Simulation summary

According to r²SCAN, tetragonal GeSi3 in P-4m2 ([100], [001] shear strain component = +4.5%) has an average nearest-neighbor distance of 2.351 Å, a minimum distance from Ge to its nearest neighbors of 2.371 Å and a largest Ge–ligand distance in the first coordination shell of 2.419 Å.
According to r²SCAN, tetragonal SnAg2Ni2Sb in P4mm (remark: without LO-TO splitting) has a highest optical phonon frequency at Γ of 199 cm^-1.
According to r²SCAN, V2CSn MAX phase has a room-temperature resistivity of 25 μΩ cm.
In experiments on InPd3 (I4/mmm), the formation enthalpy is -212.6 kJ/mol (powder, 320 K, liquid-tin solution calorimetry). At the LDA level, cubic InPd3 in Pm-3m shows a heat of formation of -0.5 eV atom⁻¹.
According to r2SCAN+D3(BJ)-ATM, MgScNO in Pmma has an electron band mass of 0.73 m_e.
At the DD-PBE0+SOC level, BaPbLu4O8 in Amm2 shows a calculated bandgap energy of 4.5 eV.
According to HSE06, hexagonal Al2NiRuTi2 in P-6m2 has a D(E) averaged from about 0.2 eV below to about 0.2 eV above EF of 0.469 states/eV per atom.
At the PET-MAD-S 1.6 (machine-learned potential) level, triclinic SnIn2Cu3Au3Pd3 in P-1 shows a polycrystalline shear modulus in the Voigt-Reuss-Hill approximation of 34.53 GPa, an aggregate Young's modulus Y (VRH) of 94.56 GPa, a highest Γ-point phonon frequency of the simulation cell of 193.1 cm^-1, a ΔE_mix vs. Pmmm PdAuCuIn and Pmmm PdAuCuSn of 1.273 meV/atom, a Hill-averaged Poisson ratio of 0.369 and a longitudinal wave velocity of the polycrystalline aggregate of 3.660 km s⁻¹.
At the r2SCAN+rVV10 level, monoclinic Cd2KCsSPo2 in Cm ((001) biaxial strain, ε = +3.6%) shows a calculated bandgap energy of 1.3 eV.
According to PBEsol, RbGaGeCl6 in P312 has a polycrystalline shear modulus in the Voigt-Reuss-Hill approximation of 4.99 GPa, an aggregate Young's modulus Y (VRH) of 13.61 GPa, a C11 of 29.76 GPa, a C12 of 21.18 GPa, a C13 of 11.23 GPa and a C33 of 16.52 GPa.
At the PBEsol+DMFT level, tetragonal Cu8Cr in I4/mmm shows a largest lasting magnetic moment of any d shell in the paramagnetic regime of 4.084 μ_B and a maximum instantaneous local moment of a d shell of 4.202 μ_B.
At the r²SCAN level, tetragonal SnNi8 in I4/mmm shows a calculated density of 9.486 g/cm³, an average nearest-neighbor distance of 2.437 Å, a lattice parameter a of 7.572 Å, a c-axis lattice parameter of 3.592 Å and a ⟨dNN⟩ (Ni site, 12-fold coordination) of 2.523 Å.
At the HSE06 level, Li2HgSnSeTe3 in Cm (+0.8% uniaxial strain along [010]) shows a lattice parameter a of 8.789 Å, a b-axis lattice constant of 9.028 Å, a c-axis lattice parameter of 7.631 Å, a calculated density of 5.302 g/cm³, an average nearest-neighbor distance of 2.643 Å and a minimum distance from Se to its nearest neighbors of 2.529 Å.
According to BEEF-vdW, trigonal ZnLiRbF6 in P312 (+0.75% [0001] uniaxial strain) (remark: doubtful: the average over energy may be far from the value at the Fermi level itself, and can even change the other way) has a D(E) averaged from about 0.2 eV below to about 0.2 eV above EF of 1.697 states/eV per atom.
According to MACE-MPA-0 (machine-learned potential), rhombohedral Nb3HfSe6 in R-3 has a softest optical mode frequency at q = 0 (negative if unstable) of 45.57 cm^-1.
At the RS-DDH level, monoclinic HgK2Br3Cl in Cm shows a calculated minimum direct band gap of 4.677 eV.
At the r2SCAN+rVV10 level, rhombohedral SnCdRbKCl6 in R3 shows a calculated bandgap energy of 2.6 eV.
According to r²SCAN, tetragonal SnGdN in P4/nmm has a softest optical mode frequency at q = 0 (negative if unstable) of 27.52 cm^-1.
According to HSE06, orthorhombic AlMo in Cmcm has a calculated bandgap energy of 0.0 eV.
At the PET-OMat-S (machine-learned potential) level, orthorhombic RuTeSe in Pmn21 shows an incompressibility of 117 GPa.
At the r²SCAN level, rhombohedral Zr3C in R-3c shows a room-temperature resistivity of 104 μΩ cm.
At the MACE-MPA-0 (machine-learned potential) level, rhombohedral Ni3C (+2% [11-20] uniaxial strain) shows a volume per atom of 10 Å3/atom.
According to MACE-MPA-0 (machine-learned potential), ScTaO4 in C2/m has a softest optical mode frequency at q = 0 (negative if unstable) of 65.07 cm^-1.
At the mBJ level, monoclinic InTl2KF4 in Pm shows a harmonic average of the effective mass of holes over crystal directions of 1.918 m_e.